Simulation summary

| Formula | Space group | System | Functional | Remark | Result | experiment |
|---|---|---|---|---|---|---|
| SnPtO4 | P2/m | - | MACE-MPA-0 (machine-learned potential) | doubtful | formation energy from the elements -1.2 eV/atom | - |
| GaIn3As4 | P2/m | - | r²SCAN+SOC | - | theoretical energy gap 0.0 eV | GaIn3As4 (alloy, F-43m): band gap = 0.57 eV (13 K, photoluminescence) |
| VRh | Cmmm | - | TM | - | theoretical energy gap 0.0 eV | - |
| CaMgZn2Cd | I-4m2 | - | SG4 | - | density of states N(E) averaged over approximately EF ± 0.2 eV 0.500 states/eV per atom | - |
| NbAg | P4/nmm | - | LDA | - | atomic volume 17 A^3/atom | - |
| LaAg5F8 | I-4m2 | - | r²SCANh+SOC | - | atomic volume 15 A^3/atom | - |
| Cd4ZnSe5 | R-3m | - | LAK | doubtful: it includes the strain energy of another functional's geometry | formation energy from the elements -0.6 eV/atom | - |
| Ba3Ca | Pm-3m | at the lattice parameters of Ba3Sr | LDA | - | density of states N(E) averaged over approximately EF ± 0.2 eV 1.973 states/eV per atom; Fermi-surface average of vF 2.204 10⁵ m/s | - |
| Ca3SbCl3 | Pm-3m | - | G0W0+BSE | - | RI at 589 nm (incl. excitons) 2.068 | - |
| Sr2CuIrIn4 | Amm2 | - | PET-OMat-S (machine-learned potential) | without LO-TO splitting | highest optical phonon frequency at Γ 144 cm^-1 | - |
| CoPt3 | Pm-3m | ε_biax = -3% in the (001) plane | MEAM (force field) | - | lowest optical-branch frequency at the BZ center (negative for an imaginary mode) 118.1 cm^-1 | - |
| Rb2H2Te | C2/c | - | LDA | - | formation energy from the elements -0.7 eV/atom | - |